First-principles data

At the DFT (LDA) level, MnFe3 (Pm-3m) (remark: doubtful) shows a near-Fermi-level density of states (DOS, window half-width ≈ 0.2 eV) of 1.075 states/eV per atom, a mean Fermi speed of 2.323 10⁵ m/s, a DOS spin polarization near E_F of -43.01 % and a largest on-site spin moment of 3.007 μ_B.
At the DFT-PBEsol level, IrRhAl (Pmmm) shows a formation enthalpy of 0.03 eV atom⁻¹.
According to PBE+D3, orthorhombic bismuth antimonate (Cmmm) has a cell volume per atom of 14.9 Å³ per atom. Experiment gives BiSbO4 (C2/c) a volume of 12.86 Å³/atom (293 K, diffraction).
At the DFT (LDA) level, cubic RuSi2 (Fm-3m) shows a cell volume per atom of 14.7 Å³ per atom.
According to vdW-DF-C09, AuAg7InGa (Pm) (on the lattice of AuAg7InSn) has a near-Fermi-level density of states (DOS, window half-width ≈ 0.2 eV) of 0.314 states/eV per atom.
According to DFT-PBE, monoclinic LuScTa2O8 (P2) has a cell volume per atom of 12.4 Å³ per atom.
According to DFT-r2SCAN, trigonal HfVTiN3 (P3m1) has a near-Fermi-level density of states (DOS, window half-width ≈ 0.4 eV) of 0.490 states/eV per atom.
At the r2SCAN+D3(BJ) level, hexagonal W2TaReS8 (P-6m2) (-1% axial strain in the [11-20] direction) shows a net spin moment of 0.06 Bohr magnetons per atom.